Simulation summary

Q: What does DFT (LDA) give for the (0001) surface plane of beta-tin(IV) nitride (3.4 Å thick film) (remark: doubtful: the cells may differ in a second way, such as a distortion that only some of them made, so their differences needn't come from the stated change)?
A: The ionisation energy is 6.20 eV.
As measured, Sn3N4 (Fd-3m) has an ionisation energy of 5.9 eV (film).

Q: What does DFT-PBE give for the (010) surface of GeSi2 [Imma] (17.5 Å film, hydrogen-capped)?
A: The ionisation energy is 4.41 eV.

Q: What does PBEsol+D3(BJ) give for the (110) surface of beta-HgS [F-43m] (4.2 Å film)?
A: The ionisation energy is 5.59 eV.
When HgS (phase not stated) is measured, the ionisation energy is 5.9 eV (photoelectric threshold).

Task: estimate the DFT-PBE result for the (11-20) surface plane of InGaAl2Sb4 [R3m] (8.8 Å thick film).
Answer: ionisation energy 4.71 eV